Calculated properties

Pt1 S1 (P4<sub>2</sub>/mmc, No. 131) / DFT (PBEsol) / energy of formation -0.47 eV/atom; vs experiment: formation enthalpy = -81.6 kJ/mol (cooperite)
Cu1 Ni3 (Pm-3m, No. 221), at a pressure of 4 GPa / DFT (PBEsol) / volume 10.4 Å³/atom
SnGe (R3m), +3% biaxial strain in the (0001) plane, other dimensions held / MACE-MPA-0 (machine-learned potential) / energy relative to the unstrained cell 15.14 meV/atom / mean in-plane stress, positive in tension 2.541 GPa
Fe5 Ge2 Hf1 Sn2 (Cm, No. 8), biaxially strained by +1% in the (100) plane / DFT (PBE) / volume 16.5 Å³/atom
WMoS3Se (P3m1), +1.2% biaxial strain in the (0001) plane / r2SCAN+D3(BJ) / lattice constant a 3.238 Å / lattice constant c 12.48 Å / density 6.668 g/cm³ / mean distance to the nearest neighbour 2.433 Å / shortest distance from S to its first shell of neighbours 2.408 Å / longest distance from S to its first shell of neighbours 2.421 Å
Nb1 P1 (I4<sub>1</sub>md, No. 109), biaxially strained by +2.25% in the (001) plane / DFT (PBE) / lowest optical phonon at the zone centre (negative if imaginary) 168.2 cm⁻¹
As1 Ga1 In1 P1 (P3m1, No. 156), uniaxial strain ε = +0.75% along [0001] / HSE06@PBE / computed smallest direct gap 0.981 eV
Ge1 Si11 (Cm, No. 8), biaxially strained by +2.4% in the (001) plane / PET-MAD-S 1.6 (machine-learned potential) / volume 21.0 Å³/atom
Cs1 I1 K1 N1 O8 (I-4m2, No. 119) / SevenNet-0 (machine-learned potential) / volume 19.0 Å³/atom
CuAu-ordered In<sub>0.5</sub>Ga<sub>0.5</sub>P (P-4m2, No. 115), biaxially strained by -2% in the (001) plane / PET-OMat-S (machine-learned potential) / energy relative to the unstrained cell 6.212 meV/atom / mean in-plane stress, positive in tension -2.174 GPa
CaCdCoAs2 (I-4m2) / DFT (PBE) / density of states within about 0.4 eV of the Fermi level 0.823 states/eV per atom / largest spin moment on one atom 1.408 μB
Ba2 F2 Ga1 O4 Sc1 (I4/mmm, No. 139), biaxially strained by -0.5% in the (110) plane / DFT (LDA) / volume 13.0 Å³/atom
KGeAsCl2 (P-6m2) / DFT (PBE) / density of states within about 0.2 eV of the Fermi level 1.172 states/eV per atom
As (Pm-3m) / SevenNet-0 (machine-learned potential) / bulk modulus 78 GPa; vs experiment: As (R-3m): bulk modulus = 59 GPa
fluorite IrO<sub>2</sub> (Fm-3m, No. 225) / MACE-MPA-0 (machine-learned potential) / volume 10.0 Å³/atom; vs experiment: IrO2 (P42/mnm): volume = 10.68 Å³/atom (diffraction)
HfZrTi2S8 (P3m1), +4.5% biaxial strain in the (0001) plane / optB88-vdW / energy relative to the unstrained cell 39.89 meV/atom / mean in-plane stress, positive in tension 6.296 GPa